{"compound": "TaRh", "space_group": "#63", "method": "DFT (r2SCAN)", "atomic volume [Å^3/atom]": 16.0}
{"compound": "PdNiGe", "space_group": "#129", "system": "+0.5% uniaxial deformation along [110]", "method": "DFT (LDA)", "atomic volume [Å^3/atom]": 13.0}
{"compound": "ordered In0.5Ga0.5I3", "space_group": "#5", "method": "optB88-vdW", "atomic volume [Å^3/atom]": 39.3}
{"compound": "B2PSb", "space_group": "#160", "method": "DFT (LDA)", "atomic volume [Å^3/atom]": 14.2}
{"compound": "Ba2Al7Sn", "space_group": "#115", "method": "OFR2", "atomic volume [Å^3/atom]": 24.1}
{"compound": "YAuCu", "space_group": "#107", "method": "DFT (LDA)", "atomic volume [Å^3/atom]": 18.1}
{"compound": "CsRbNa2Ti2O6", "space_group": "#38", "system": "+2.4% uniaxial deformation along [100]", "method": "DFT (PBEsol)", "atomic volume [Å^3/atom]": 15.4}
{"compound": "LaGe2TaO8", "space_group": "#82", "method": "DFT (PBEsol)", "atomic volume [Å^3/atom]": 11.2}
{"compound": "KNa2CaH5", "space_group": "#71", "method": "r2SCAN+D4", "atomic volume [Å^3/atom]": 17.0}
{"compound": "Ge6SiO8", "space_group": "#216", "method": "MS-B86bl", "atomic volume [Å^3/atom]": 16.9}
{"compound": "ordered Sn0.125Si0.875", "space_group": "#146", "method": "optPBE-vdW", "atomic volume [Å^3/atom]": 20.3}
{"compound": "anti-ThCr2Si2-type Er2BiO2", "space_group": "I4/mmm", "method": "DFT (PBEsol)", "atomic volume [Å^3/atom]": 19.9}
{"compound": "CsNa2BiBr6", "space_group": "#146", "system": "ε_biax = +2.4% in the (0001) plane", "method": "DFT (r2SCAN)", "atomic volume [Å^3/atom]": 36.4}
{"compound": "KY2BiO6", "space_group": "#146", "system": "P = 8 GPa", "method": "DFT (LDA)", "atomic volume [Å^3/atom]": 13.8}
{"compound": "Zn3TaVO8", "space_group": "Cmc21", "method": "DFT (r2SCAN)", "atomic volume [Å^3/atom]": 11.6}
{"compound": "La6MnZnN2", "space_group": "#139", "system": "ε_biax = -2.4% in the (110) plane", "method": "hybrid DFT (HSE06)", "remark": "doubtful", "atomic volume [Å^3/atom]": 24.8}
{"compound": "SrCaAlGa", "space_group": "#216", "method": "SevenNet-0 (machine-learned potential)", "atomic volume [Å^3/atom]": 27.7}
{"compound": "Fe2Pd", "space_group": "Cmmm", "method": "vdW-DF2", "atomic volume [Å^3/atom]": 14.3}
{"compound": "niobium metal", "space_group": "#227", "expt.": "Nb (Im-3m): volume = 18.07 Å³/atom (diffraction)", "method": "OFR2", "atomic volume [Å^3/atom]": 18.4}
{"compound": "rock-salt indium monotelluride", "system": "-1% uniaxial deformation along [111]", "expt.": "unstrained InTe (Fm-3m): volume = 29.22 Å³/atom (diffraction)", "method": "HISS", "atomic volume [Å^3/atom]": 29.7}
{"compound": "half-Heusler CoNbSb", "method": "HISS", "atomic volume [Å^3/atom]": 17.0}
{"compound": "SrCdH2O2F2", "space_group": "#6", "method": "DFT (PBEsol)", "atomic volume [Å^3/atom]": 12.7}
{"compound": "NaGe2H3O5", "space_group": "#1", "method": "DFT (r2SCAN)", "atomic volume [Å^3/atom]": 13.5}
{"compound": "YSc2InN4", "space_group": "#25", "system": "ε_biax = +1% in the (010) plane", "method": "DFT (r2SCAN)", "atomic volume [Å^3/atom]": 12.8}